Simulation summary

At the Pollmann-Büttner model on r2SCAN+rVV10, with the ions' screening level, B1 BaSe shows a direct-exciton EB with ionic screening included of 0.0950 eV and a direct exciton radius including ionic screening of 8.6 angstrom. At the r2SCAN level, Al16Pt7Li6 in R-3m, rhombohedral shows a magnetic moment per atom of 0.00 μB per atom. At the r2SCAN level, BaSrPt in Pnma shows a formation energy per atom of -0.69 eV per atom. At the r2SCAN level, AgInGeSe4 in I-4 shows a formation energy per atom of -0.44 eV per atom. At the PBEsol level, BaCu2In3 in P6/mmm shows a magnetic moment per atom of 0.00 μB per atom. At the r2SCAN+rVV10, from the Fermi surface level, PdTe2 in P-3m1, trigonal shows a mean intraband plasma frequency of 5.54 eV. Experiment gives it a plasma energy of 4.5 eV (roughly, in the basal plane, at a low temperature, from the optical conductivity's spectral weight, on a single crystal). According to r2SCAN, RbAs in P212121 has an average volume per atom of 35.0 Å3/atom. Experimentally, it has a volume of 34.27 Å³/atom (diffraction). At the r2SCAN level, Chevrel Mo6LiSe8 shows an average volume per atom of 20.9 Å3/atom.